MoRu₃ in P6₃/mmc
functional: r2SCAN
lattice constant a: 5.460 Å
lattice constant c: 4.328 Å
density: 11.86 g/cm³
mean distance to the nearest neighbour: 2.677 Å
shortest distance from Ru to another atom: 2.677 Å

Nb₂WCN₂ in Amm2
functional: r2SCAN
lattice constant a: 2.865 Å
lattice constant b: 2.955 Å
lattice constant c: 15.29 Å
density: 10.51 g/cm³
mean distance to the nearest neighbour: 2.198 Å
shortest distance from C to its first shell of neighbours: 2.220 Å

Sc₃In₂Al₂N₇ in R3̄m, under biaxial strain of -1% in the (0001) plane
functional: HSE06
lattice constant a: 3.088 Å
lattice constant c: 53.81 Å
density: 5.791 g/cm³
mean distance to the nearest neighbour: 2.174 Å
shortest distance from In to its first shell of neighbours: 2.256 Å
longest distance from In to its first shell of neighbours: 2.282 Å

CuIn₂AsSe₂ in I4̄m2
functional: r2SCAN
lattice constant a: 4.211 Å
lattice constant c: 17.52 Å
density: 5.623 g/cm³
mean distance to the nearest neighbour: 2.530 Å

CoNi₂ in I4/mmm
functional: r2SCAN
lattice constant a: 2.446 Å
lattice constant c: 10.58 Å
density: 9.250 g/cm³
mean distance to the nearest neighbour: 2.446 Å
shortest distance from Ni to its first shell of neighbours: 2.446 Å
longest distance from Ni to its first shell of neighbours: 2.479 Å

KSrCO₃F in P6̄m2
functional: r2SCAN
lattice constant a: 5.252 Å
lattice constant c: 4.716 Å
density: 3.032 g/cm³
mean distance to the nearest neighbour: 1.832 Å
shortest distance from K to its first shell of neighbours: 2.929 Å
longest distance from K to its first shell of neighbours: 3.032 Å
experiment: a = 5.26, c = 4.696 Å

Cu3Sn in Pm-3m
functional: PBEsol
lattice constant a: 3.814 Å
density: 9.260 g/cm³
mean distance to the nearest neighbour: 2.697 Å
mean distance from Cu to its 12 nearest neighbours: 2.697 Å
experiment: Cu3Sn (orthorhombic Cu3Ti type, Pmmn): density 8.9 g/cm³

LaYO₄ in P1, under biaxial strain of +3% in the (010) plane
functional: r2SCAN
lattice constant a: 5.734 Å
lattice constant b: 5.484 Å
lattice constant c: 6.002 Å
density: 5.497 g/cm³
mean distance to the nearest neighbour: 2.012 Å
shortest distance from Y to its first shell of neighbours: 2.202 Å